Task: estimate the HSE06@PBE result for YLuAl2O6 (P-3m1).
Answer: calculated band gap 5.43 eV

Task: estimate the PET-MAD-S 1.6 (machine-learned potential) result for CdTiPAs (R3m) (-1% biaxial strain in the (0001) plane) (remark: without LO-TO splitting).
Answer: highest-frequency Γ mode without LO–TO splitting 425 cm^-1

Task: estimate the LAK result for YPtAl (P-62m) (remark: doubtful).
Answer: density of states within about 0.2 eV of the Fermi energy 0.625 states/eV per atom

Task: estimate the PBEsol result for Ca2HfMnBi4 (P-4m2).
Answer: a 4.408 Å, lattice parameter c 11.07 Å, mass density 8.873 g/cm^3, average nearest-neighbor distance 3.052 Å, minimum first-shell coordination distance d_min of Mn 2.896 Å and d_max from Mn to its first coordination shell 3.117 Å

Task: estimate the PBEsol result for Sr2TiSnO6 (P4/mmm) (at 2 GPa).
Answer: a 3.974 Å, lattice parameter c 7.914 Å, mass density 5.818 g/cm^3, average nearest-neighbor distance 2.115 Å, minimum first-shell coordination distance d_min of Sn 1.987 Å and d_max from Sn to its first coordination shell 2.049 Å

Q: What does PET-OMAD-S (machine-learned potential) give for ordered Ga0.5Al0.5As0.5Sb0.5 (P3m1) (+2% biaxial strain in the (0001) plane) (remark: without LO-TO splitting)?
A: The highest-frequency Γ mode without LO–TO splitting is 304 cm^-1.

Task: estimate the LDA result for CdMnTi2O6 (R3).
Answer: electron effective mass 2.05 m_0

Task: estimate the r2SCAN result for TiPt2NiSi4 (Pm).
Answer: density of states within about 0.2 eV of the Fermi energy 0.499 states/eV per atom

Q: What does LDA give for ordered W0.5Mo0.5Se2 (P-6m2) (-1.2% biaxial strain in the (0001) plane)?
A: The energy relative to the unstrained structure is 4.640 meV per atom and the average in-plane stress (tensile positive) is -3.025 GPa.

Task: estimate the PBE result for Ca4InBi (P4mm) (remark: without LO-TO splitting).
Answer: highest-frequency Γ mode without LO–TO splitting 207 cm^-1

Task: estimate the r2SCAN result for ordered CoGe0.5Si0.5 (P21) (+1.5% uniaxial strain along [100]).
Answer: volume per atom 11.3 Å³ per atom

Task: estimate the PBEsol result for cubic Y2O3 (Ia-3).
Answer: a 10.54 Å, mass density 5.119 g/cm^3, average nearest-neighbor distance 2.241 Å and minimum pair distance r_min around Y sites 2.238 Å
As measured, it has a = 10.6 Å and a density of 5.04 g/cm³ (bixbyite).

Task: estimate the bond-order (force field) result for GaAs (-1% biaxial strain in the (001) plane) (remark: without LO-TO splitting).
Answer: highest-frequency Γ mode without LO–TO splitting 310 cm^-1
In experiments on unstrained GaAs (F-43m), the highest zone-centre phonon is 268.2 cm⁻¹ (far-infrared ellipsometry).

Task: estimate the PBE+D3(BJ) result for Ba3Ge (P63/mcm).
Answer: density of states within about 0.2 eV of the Fermi energy 1.601 states/eV per atom

Q: What does PET-OMat-S (machine-learned potential) give for Zr2Nb3N5 (I4/mmm)?
A: The ΔEf is -1.27 eV atom⁻¹.

Task: estimate the PBE+U result for TiPO4 (Cmcm) (-1% biaxial strain in the (010) plane) (remark: doubtful).
Answer: density of states within about 0.4 eV of the Fermi energy 0.109 states/eV per atom

Q: What does PBEsol give for ordered Ga0.5Al0.5P0.5As0.5 (R3m)?
A: The volume per atom is 21.5 Å³ per atom.

Q: What does PBE give for Pb2FeTaO6 (Pmm2) (remark: not the ground state)?
A: The net magnetic moment μ is 0.44 μ_B/atom.

Q: What does mBJ give for boehmite (HAlO2) (Cmc21) (+0.8% biaxial strain in the (010) plane)?
A: The electron effective mass is 0.47 m_0.

Task: estimate the PBEsol result for Ga2AlSbAs2 (I-4m2).
Answer: ΔEf -0.26 eV atom⁻¹

Task: estimate the PBE+D3(BJ) result for HfSnSSe3 (P3m1).
Answer: polycrystalline shear modulus in the Voigt-Reuss-Hill approximation 23.45 GPa, Hill Young's modulus EH 57.79 GPa, single-crystal elastic constant C11 117.5 GPa, single-crystal elastic constant C12 27.63 GPa and single-crystal elastic constant C13 11.58 GPa

Task: estimate the PBEsol result for delafossite AgAlO2 (R-3m) (-1.2% uniaxial strain along [0001]) (remark: without LO-TO splitting).
Answer: highest-frequency Γ mode without LO–TO splitting 713 cm^-1
When unstrained AgAlO2 (3-layer polytype, R-3m) is measured, the highest zone-centre phonon is 711 cm⁻¹ (powder, Raman).

Task: estimate the r2SCAN result for PtCoO2 delafossite (-4.5% uniaxial strain along [11-20], other dimensions held) (remark: doubtful).
Answer: energy relative to the unstrained structure 28.60 meV per atom

Q: What does PBE give for TaNbAsBi (Imm2)?
A: The density of states within about 0.2 eV of the Fermi energy is 0.296 states/eV per atom and the average Fermi velocity is 3.771 10⁵ m/s.